{"formula": "NiSi", "sg": "Pnma", "case": "on the lattice of TiSi", "xc": "MS2", "calculated band gap [eV]": 0.00, "experimental value": "unstrained NiSi (Pnma): band gap 0 eV (metallic, no gap)"}
{"formula": "beta-Zn2V2O7", "sg": "C2/m", "case": "-1.2% uniaxial strain along [100]", "xc": "DFT-PBEsol", "calculated min. direct gap [eV]": 2.111}
{"formula": "MnFe2Pt4Ni5", "sg": "Pmmm", "xc": "SevenNet-l3i5 (machine-learned potential)", "remark": "without LO-TO splitting", "ω_max(Γ) [cm-1]": 236}
{"formula": "BiVO2Se2", "sg": "Cmmm", "xc": "optB88-vdW", "magnetic moment [μB per atom]": 0.12}
{"formula": "Sc4GaAl2N7", "sg": "R3m", "xc": "PET-OMat-S+D3(BJ) (machine-learned potential)", "bulk modulus K [GPa]": 219}
{"formula": "ScGaAlN3", "sg": "I4mm", "case": "uniaxially strained by +3% along [110]", "xc": "DFT-PBE", "remark": "doubtful", "average electron effective mass [m_e]": 0.30}
{"formula": "tantalum ditelluride", "sg": "R-3m", "case": "uniaxially strained by -1.5% along [11-20]", "xc": "PBE+D3(BJ)", "mean atomic volume [Å^3/atom]": 25.6, "experimental value": "unstrained TaTe2 (C2/m): volume 26.32 Å³/atom (diffraction)"}
{"formula": "orthorhombic silicon disulfide", "sg": "Ibam", "case": "under an applied pressure of 2 GPa", "xc": "DFT-HSE06", "calculated band gap [eV]": 3.39}
{"formula": "MgAl", "sg": "P4/mmm", "xc": "DFT-PBEsol", "electronic density of states near the Fermi level (within about 0.4 eV) [states/eV per atom]": 0.407}
{"formula": "GaAl3O6", "sg": "Cm", "xc": "GLLB-SC", "harmonic average of the effective mass of holes over crystal directions [m_e]": 3.902}
{"formula": "CuPt-type InAlP2", "case": "-3% biaxial strain parallel to (0001)", "xc": "DFT (LDA)", "mean atomic volume [Å^3/atom]": 21.6}
{"formula": "LuSi2NbO8", "sg": "I-4m2", "case": "+3.6% biaxial strain parallel to (100)", "xc": "DFT-PBEsol", "mean atomic volume [Å^3/atom]": 11.3}
{"formula": "Ga3AlO6", "sg": "R3", "xc": "HSE06@PBE", "calculated min. direct gap [eV]": 5.233, "experimental value": "Al0.5Ga1.5O3 (alloy, monoclinic beta, C2/m): band gap 5.15 eV (film, XPS energy loss onset)"}
{"formula": "hcp Mg", "sg": "P63/mmc", "case": "+2% biaxial strain in the (0001) plane, other dimensions held", "xc": "EAM (force field)", "min. optical phonon freq. at Γ (imag. as negative) [cm-1]": 152.0}
{"formula": "CaPbPBr", "sg": "Pmm2", "xc": "AM05", "enthalpy of formation [eV/atom]": -0.75}
{"formula": "Hf2TaC3", "sg": "P-3m1", "xc": "SevenNet-l3i5 (machine-learned potential)", "remark": "without LO-TO splitting", "ω_max(Γ) [cm-1]": 624}
{"formula": "ScBiFe2O6", "sg": "R3", "case": "ISPIN = 1", "xc": "r2SCAN+rVV10", "remark": "doubtful: it includes the strain energy of another functional's geometry", "total energy with respect to the ferromagnetically initialised solution [meV per Fe atom]": 1091}
{"formula": "InAgSi2O6", "sg": "I-42m", "case": "under an applied pressure of 4 GPa", "xc": "WC", "calculated min. direct gap [eV]": 1.159}
{"formula": "TiWN", "sg": "P31m", "xc": "DFT-PBE", "bulk modulus K [GPa]": 272}
{"formula": "VW2CN2", "sg": "Cm", "xc": "DFT-r2SCAN", "electronic density of states near the Fermi level (within about 0.2 eV) [states/eV per atom]": 0.326}
{"formula": "Al3BAs4", "sg": "P-43m", "xc": "DFT (LDA)", "remark": "doubtful", "ε_∞ (isotropic average)": 10.84}
{"formula": "AuAlO3", "sg": "C2/c", "xc": "DFT-PBEsol", "average electron effective mass [m_e]": 1.00}
{"formula": "LiPt4Au2Cd", "sg": "Pmmm", "case": "+2.4% biaxial strain parallel to (001)", "xc": "PET-MAD-S 1.6 (machine-learned potential)", "mean atomic volume [Å^3/atom]": 16.2}
{"formula": "Cs2PbSiO4", "sg": "P-3m1", "xc": "MACE-MPA-0 (machine-learned potential)", "enthalpy of formation [eV/atom]": -1.13}
{"formula": "CdZnO2", "sg": "R3m", "xc": "DFT-PBEsol", "mean atomic volume [Å^3/atom]": 13.9}
{"formula": "TaNbW2As8", "sg": "Cm", "case": "-3% biaxial strain parallel to (100)", "xc": "DFT (LDA)", "electronic density of states near the Fermi level (within about 0.4 eV) [states/eV per atom]": 0.315}
{"formula": "MnNiPI", "sg": "P3m1", "xc": "DFT-PBE", "enthalpy of formation [eV/atom]": -0.10}
{"formula": "CoPtAl2", "sg": "P4/mmm", "case": "-1% biaxial strain in the (001) plane", "xc": "DFT-PBE", "out-of-plane strain normal to (001) [%]": 1.332}
{"formula": "MgRuP2", "sg": "R3m", "xc": "PET-OMat-S (machine-learned potential)", "remark": "without LO-TO splitting", "ω_max(Γ) [cm-1]": 402}
{"formula": "In2SeS", "case": "sheet", "xc": "DFT-PBE", "enthalpy of formation [eV/atom]": -0.53}
{"formula": "AgGeN", "sg": "P63mc", "xc": "DFT-PBEsol", "mean atomic volume [Å^3/atom]": 13.8}
{"formula": "Co2PCl", "sg": "P3m1", "xc": "PET-OMat-S (machine-learned potential)", "VRH shear modulus G [GPa]": 16.01, "Young's modulus (Voigt–Reuss–Hill average) [GPa]": 45.06, "c11 [GPa]": 92.51, "c12 [GPa]": 49.31, "c13 [GPa]": 72.71, "c33 [GPa]": 237.8}